We ran GGA-PBEsol on ordered Si₀.₂₅Ge₀.₇₅ [P6̄m2, #187] (under uniaxial strain of +2% in the [11̄00] direction) and found that its cell parameter a is 4.021 Å, its c is 12.98 Å, its calculated density is 4.553 g/cm3, its mean NN distance is 2.424 Å, its minimum first-shell distance around Ge is 2.429 Å and its distance from Ge to its farthest first-shell neighbor is 2.474 Å.

We ran r2SCAN meta-GGA on β-germanium nitride (remark: doubtful: it includes the strain energy of another functional's geometry) and found that its ΔH_f is -0.16 eV per atom. Experimentally, Ge3N4 (phase not stated) has a formation enthalpy of -15.1 kcal/mol (298 K).

When wurtzite boron phosphide [P6₃mc, #186] is calculated with RPBE, the frequency of the lowest Γ-point optical mode (negative values denote imaginary frequencies) is 214.0 cm⁻¹.

When rock salt tin telluride is calculated with GGA-PBE, the K_0 is 42 GPa. Experiment gives SnTe (Fm-3m) a bulk modulus of 37.8 GPa (isotropic average of measured elastic constants).

When MgZnO2 [P3m1] (at 10 GPa) is calculated with GGA-PBE, the calculated bandgap is 1.90 eV. Measurements on MgZnO2 (alloy, P63mc) find a band gap of 4.5 eV (film).

We ran MACE-MPA-0 (machine-learned potential) on Fe3Cu3Sb2 [P-4m2] and found that its K_0 is 113 GPa.

We ran GGA-PBEsol on a free-standing 2D crystal of Ge₂SbAlS₅ (remark: doubtful) and found that its electron affinity χ is 4.22 eV.

When Mn₂LiSe₄ [Fd3̄m, #227] is calculated with SevenNet-0 (machine-learned potential), the frequency of the lowest Γ-point optical mode (negative values denote imaginary frequencies) is 52.04 cm⁻¹.